Simulation summary

Task: estimate the PBEsol result for monoclinic ScNb3 [P2/m, No. 10].
Answer: volume per atom 18.3 Å^3/atom

Task: estimate the HSE06 result for zinc-blende CdS [F-43m] (+2% uniaxial strain along [111], other dimensions held).
Answer: theoretical electronic band gap 1.67 eV
In the lab, unstrained CdS (zincblende, F-43m) shows a band gap of 2.4 eV (300 K, direct).

Task: estimate the revTPSS result for monoclinic In2GaAlSb4 [Pm, No. 6] (remark: doubtful: it includes the strain energy of another functional's geometry).
Answer: formation energy -0.05 eV per atom

Task: estimate the MACE-MPA-0 (machine-learned potential) result for tetragonal Cd4GeSiO8 [I-4, No. 82].
Answer: isotropic shear modulus μ (Hill approximation) 15.53 GPa, E_VRH 43.92 GPa, elastic tensor component C11 107.7 GPa, elastic tensor component C12 77.52 GPa, elastic tensor component C13 71.38 GPa and elastic tensor component C33 110.7 GPa

Q: What does PET-OMat-S (machine-learned potential) give for orthorhombic Ta3Ti5Si8 [Pmm2, No. 25]?
A: The isotropic shear modulus μ (Hill approximation) is 51.66 GPa and the E_VRH is 137.2 GPa.

Task: estimate the PBEsol result for Pt2Pd2GeSi3 [Pm] (at 15 GPa).
Answer: theoretical electronic band gap 0.00 eV

Task: estimate the PBE result for trigonal Te (biaxially strained by +1.5% in the (10-10) plane).
Answer: unit-cell parameter c 6.046 Å, mass density 5.966 g/cc, avg. NN distance rNN 2.890 Å, minimum first-shell coordination distance d_min of Te 2.890 Å, longest center-to-vertex distance in the Te coordination polyhedron 2.900 Å and strain perpendicular to the (10-10) plane -1.673 %
As measured, unstrained Te (A8, P3121) has a = 4.46, c = 5.93 Å. As measured, unstrained Te (hexagonal-rhombohedral, P3121) has a density of 6.24 g/cm³ (293 K).

Q: What does PBEsol give for alpha-Fe (biaxially strained by +4.5% in the (111) plane)?
A: The volume per atom is 11.5 Å^3/atom.
In the lab, unstrained Fe (Im-3m) shows a volume of 11.76 Å³/atom (298 K, diffraction).

Task: estimate the PBE result for hexagonal VMo2C3 [P-6m2, No. 187] (keeping the TaMo2C3 lattice).
Answer: magnetic moment 0.10 μB/atom

Task: estimate the PET-MAD-S 1.6+D3(BJ) (machine-learned potential) result for cubic BaZrO3 (biaxially strained by +2.4% in the (110) plane) (remark: without LO-TO splitting).
Answer: highest phonon wavenumber at q = 0 (without LO–TO splitting) 480 cm-1
When unstrained BaZrO3 (cubic perovskite, Pm-3m) is measured, the highest zone-centre phonon is 520 cm⁻¹ (ceramic, IR spectroscopy).

Q: What does RPBE give for monoclinic Hg5SeTe4 [Cm, No. 8] (biaxially strained by +1% in the (001) plane)?
A: The volume per atom is 37.2 Å^3/atom.

Task: estimate the PET-OMat-S (machine-learned potential) result for monoclinic YGa2AlN4 [Pm, No. 6].
Answer: compression modulus 145 GPa